MEAM (force field) predicts that MnFe5Co6 intermetallic [#65] has a volume of 11.5 Å³ per atom.

GGA-PBEsol gives titanium tantalum nickel silicide (TiTa2NiSi4) [#25] (at 6 GPa) a volume of 13.8 Å³ per atom.

GFN1-xTB (tight binding) predicts that Ca1 Pb4 Se3 Te2 [#8] has a volume of 26.7 Å³ per atom.

PET-MAD-S 1.6+D3(BJ) (machine-learned potential) predicts that S2 Se2 Sn1 Zr1 [#156] (-2.4% biaxial strain in the (0001) plane) has a volume of 23.6 Å³ per atom.

PBEsol+D3 gives Xe [#69] a volume of 60.3 Å³ per atom.

r²SCAN gives As3 Ba2 Co2 P1 Rh2 [#5] (at 4.5 GPa) a volume of 19.1 Å³ per atom.

rev-vdW-DF2 gives tin telluride (Sn2Te3) [#166] (+3.6% biaxial strain in the (0001) plane) a volume of 32.1 Å³ per atom.

r²SCAN predicts that Pd12AuSn3 [P4/mmm] has a volume of 16.0 Å³ per atom.

LDA gives Ca2TeF2 [P-3m1] (-1.5% biaxial strain in the (11-20) plane) a volume of 19.3 Å³ per atom.

SevenNet-0 (machine-learned potential) gives Hg8 Se3 Te5 [#156] a volume of 34.7 Å³ per atom.

SevenNet-l3i5 (machine-learned potential) gives ScNi6Bi intermetallic [#123] a volume of 13.4 Å³ per atom.

When C6H7FO3 (P1) at ambient pressure is measured, the volume is 8.39 Å³/atom (150 K, diffraction). HSE06+D3 predicts that C6H7FO3 [#1] (at 4 GPa) has a volume of 7.1 Å³ per atom.

GGA-PBEsol gives Br4 Rb2 S1 [#139] a volume of 36.4 Å³ per atom.

SOGGA predicts that BaSrHg2Sb2 [P-3m1] has a volume of 29.9 Å³ per atom.

r²SCAN gives Ge3 Si2 Sn3 [#8] (+1.5% biaxial strain in the (001) plane) a volume of 26.7 Å³ per atom.

r2SCAN-L predicts that BaCaSnBiO6 [F-43m] has a volume of 15.1 Å³ per atom.

GGA-PBEsol gives As1 In6 N5 [#157] (-2.4% uniaxial strain along [11-20]) a volume of 17.0 Å³ per atom.

MACE-MPA-0 (machine-learned potential) gives Ca2LiZn3Al4 intermetallic [#115] a volume of 19.9 Å³ per atom.

r2SCAN+D3(BJ) predicts that Nb1 S4 Se4 W3 [#44] (+2% uniaxial strain along [001]) has a volume of 19.9 Å³ per atom.

r²SCAN gives Cd3 Hg1 S1 Se3 [#6] a volume of 28.2 Å³ per atom.

GGA-PBEsol predicts that Ge1 In2 S4 [#119] (at 2 GPa) has a volume of 20.3 Å³ per atom.

GGA-PBEsol predicts that cubic CaNbO3 has a volume of 12.6 Å³ per atom.

SevenNet-l3i5 (machine-learned potential) gives B1 Ge2 Mn6 [#189] (remark: doubtful: it relaxed to a cell whose proportions differ from the given one's by over 8%) a volume of 11.4 Å³ per atom.

PET-OMAD-S (machine-learned potential) predicts that tin lead silicide (Sn3Pb2Si3) [#156] (at 2 GPa) has a volume of 28.9 Å³ per atom.